Simulation summary

MgLaNO (Pca21), (100) surface, 11.4 Å film
functional: HSE06 hybrid DFT
ionization energy: 4.02 eV

ilmenite-type SnCaO3, (10-11) face, thickness t = 18.2 Å
functional: HISS+SOC
electron affinity: 2.00 eV

intermetallic MgZrRh (P4/nmm), (100) face, thickness t = 6.5 Å
functional: HSE12s
theoretical band gap: 0.00 eV

intermetallic Ir3Zn7 (C2/m)
functional: HSE06 hybrid DFT
density of states within about 0.2 eV of the Fermi level: 0.218 states/eV per atom

intermetallic Pt3CuAl2 (P4/mmm), (110) face, thickness t = 8.0 Å
functional: HSE12s+SOC
work function: 4.94 eV

RuPdGa2 (P4/mmm), (110) surface, 8.6 Å film
functional: r²SCAN+SOC
work function: 4.81 eV

InS (indium sulfide) (I4/mcm)
functional: r²SCAN-L
volume: 25.6 Å³/atom
measured: InS (Pnnm): volume 23.29 Å³/atom (diffraction)

NiHfSiGe (Pm)
functional: DFT (PBEsol)
volume: 14.8 Å³/atom

PtSeTe (C2/m), neutral vacancy on the Pt sublattice (V(Pt)) (next to 3 Se and 3 Te), 36-atom supercell
functional: r²SCAN+D3(BJ)
mean outward shift of the defect site's first shell of neighbours: 0.117 Å
largest shift of a host atom: 0.420 Å

intermetallic LaNiAu2 (Cmcm), (110) face, thickness t = 11.5 Å
functional: DFT (PBEsol)
work function: 4.47 eV

TaSr2NO3 (Cmcm)
functional: r2SCAN meta-GGA
energy of formation: -2.80 eV/atom

Sc2SbSe (R-3m)
functional: r2SCAN meta-GGA
lattice constant a: 4.000 Å
lattice constant c: 19.79 Å

DyHg (Pm-3m)
functional: PBEsol+SOC
net moment: 2.26 μB/atom

ScIrCoB2 (I-4m2), neutral Ir vacancy, 25-atom cell
functional: DFT (PBEsol)
remark: doubtful: the average over energy may be far from the value at the Fermi level itself, and can even change the other way
density of states within about 0.4 eV of the Fermi level: 0.531 states/eV per atom

La2MgGeO6 (R-3), Al substituting for Ge (Al(Ge)), 1/4 substitution
functional: BLYP
net spin moment of the cell: 0.946 μB
largest spin moment on one atom: 0.062 μB

intermetallic Zr3RhCo2Ga3 (P-62m), (10-10) face, thickness t = 18.0 Å
functional: HSE06 hybrid DFT
theoretical band gap: 0.00 eV

Ga2SeS (R3m), ultrathin sheet, 3-layer stack
functional: HSE06@PBE
remark: doubtful
electron affinity: 3.33 eV

Ru2LaGeN (Cmcm), neutral vacancy on the La sublattice (V(La)), pure-element reservoirs, 30-atom supercell
functional: PET-OMAD-S (machine-learned potential)
defect formation energy: 3.85 eV

Pd5Ag2Te (palladium silver telluride) (I4mm), I substituting for Te (I(Te)), 1/4 substitution
functional: HSE06 hybrid DFT
remark: doubtful: it includes the strain energy of another functional's geometry
substitution energy: 1.73 eV

BeP2 (C2/c), Te substituting for P (site 1 of 5), 1 in 16
functional: r2SCAN meta-GGA
lattice constant a: 10.15 Å
lattice constant b: 10.16 Å
lattice constant c: 8.005 Å
mean distance from the doped site to its 4 nearest neighbours: 2.460 Å
change in volume per atom: 3.475 %

intermetallic Fe2CoNi4 (I4/mmm), (110) face, thickness t = 5.2 Å
functional: r2SCAN meta-GGA
surface energy: 2.49 J/m2

intermetallic BaPt2Ga2 (P4/nmm), (100) face, thickness t = 6.7 Å
functional: HSE06 hybrid DFT
work function: 3.42 eV

Mg2Rh6C (magnesium rhodium carbide) (Fm-3m), (111) face, thickness t = 9.0 Å
functional: DFT (PBEsol)
density of states within about 0.2 eV of the Fermi level: 0.751 states/eV per atom

intermetallic ScPd4Au5 (P-1), (001) face, thickness t = 12.1 Å
functional: r2SCAN meta-GGA
density of states within about 0.2 eV of the Fermi level: 0.327 states/eV per atom

intermetallic Be2Re, slab model of the (10-10) surface, thickness ≈ 11 Å, Ga substituted for the outermost Be
functional: MS-PBEl
work function: 4.40 eV

Sc2InF7 (Cmmm)
functional: HSE06 hybrid DFT
theoretical band gap: 4.83 eV

Rb2Co2NiS4 (Fmmm), neutral Co vacancy, 36-atom cell
functional: r2SCAN meta-GGA
net spin moment of the cell: 9 μB
largest spin moment on one atom: 1.404 μB

Na2H4AlO4Cl (P4/nmm), neutral Cl self-interstitial (Cl(i)), 48-atom supercell
functional: DFT (PBEsol)
theoretical widest gap near the Fermi level: 2.874 eV
theoretical gap between filled and empty levels: 0.660 eV

CdTlSbBr6 (P312), (11-20) face, thickness t = 7.1 Å
functional: DFT (PBEsol)
electron affinity: 3.77 eV

Sc3PdAl3Si2 (P-62m), (10-10) surface, 17.1 Å film
functional: r²SCAN+D3(BJ)
work function: 3.29 eV

intermetallic Sc2IrCu (Fm-3m), neutral Sc-on-Ir antisite (Sc(Ir)), 32-atom supercell
functional: r²SCAN+SOC
density of states within about 0.4 eV of the Fermi level: 0.570 states/eV per atom

KAuH3 (potassium gold hydride) (I4/mmm), Cu substituting for Au (Cu(Au)) (4-fold site), 1/8 substitution
functional: HISS
theoretical widest gap near the Fermi level: 2.602 eV
theoretical gap between filled and empty levels: 2.602 eV